Calculated properties

## YGaBN3 (P3m1, no. 156)
HSE06 results
theoretical smallest valence-to-conduction band gap at the same k-point: 2.256 eV

## ordered Hf0.5Zr0.5O2 (P-4m2, no. 115)
revPBE results
theoretical smallest valence-to-conduction band gap at the same k-point: 4.249 eV

## K4HfCO6 (Imm2)
B3LYP results
theoretical smallest valence-to-conduction band gap at the same k-point: 5.279 eV

## ordered In0.625Ga0.375N (P-4, no. 81), biaxial ε_∥ = +1%, (001) plane
PBE results
remark: doubtful: the gap is so narrow that the bands may be crossed or inverted
theoretical smallest valence-to-conduction band gap at the same k-point: 0.122 eV

## dolomite-type SrB2SnO6
PBE results
theoretical smallest valence-to-conduction band gap at the same k-point: 4.091 eV

## Al2YScO6 (I-42m, no. 121)
GW (G₀W₀@PBE) results
theoretical smallest valence-to-conduction band gap at the same k-point: 5.099 eV

## HfSSe, 2D form
HSE06 results
theoretical smallest valence-to-conduction band gap at the same k-point: 2.465 eV

## rutile-type SiO2
HSE06@PBE results
theoretical smallest valence-to-conduction band gap at the same k-point: 7.980 eV
experiment: optical gap = 8.75 eV (single crystal, 290 K, optical absorption threshold)